rhombohedral sodium yttrium fluoride (NaYF4) in R-3m, (11-20) face, 3.9 Å film by PBE0@PBE => calculated smallest direct gap 9.494 eV
zinc-blende aluminium phosphide in F-43m, (110) face, 7.8 Å film by HSE => calculated smallest direct gap 2.566 eV; vs expt.: bulk AlP (zincblende, F-43m): smallest direct gap = 3.62 eV (300 K, excitonic gap, photoluminescence)
trigonal CdTe3Zn2 in P3m1 by HSE06@PBE => calculated smallest direct gap 1.469 eV
rhombohedral AgF4La in R-3m by PBEsol+D3(BJ) => calculated smallest direct gap 2.412 eV
InGaS3 in R3c, (11-20) surface, 6.4 Å film by r²SCAN => calculated smallest direct gap 1.606 eV; vs expt.: bulk InGaS3 (P61): band gap = 2.73 eV (imaging spectroscopic ellipsometry)
orthorhombic ClKO4 by GGA-PBE => calculated smallest direct gap 5.819 eV; vs expt.: band gap = 6.0 eV (approximate value)
4H-gallium(II) selenide, freestanding sheet, 3 layers by HSE06@PBE => calculated smallest direct gap 1.967 eV; vs expt.: GaSe (P63mc): band gap = 3.5 eV (film, 1 layer, 77 K, scanning tunnelling spectroscopy)
GaAlSb2 in R3m, (11-20) surface, 6.6 Å film by GGA-PBE (remark: doubtful: the gap is so narrow that the bands may be crossed or inverted) => calculated smallest direct gap 0.355 eV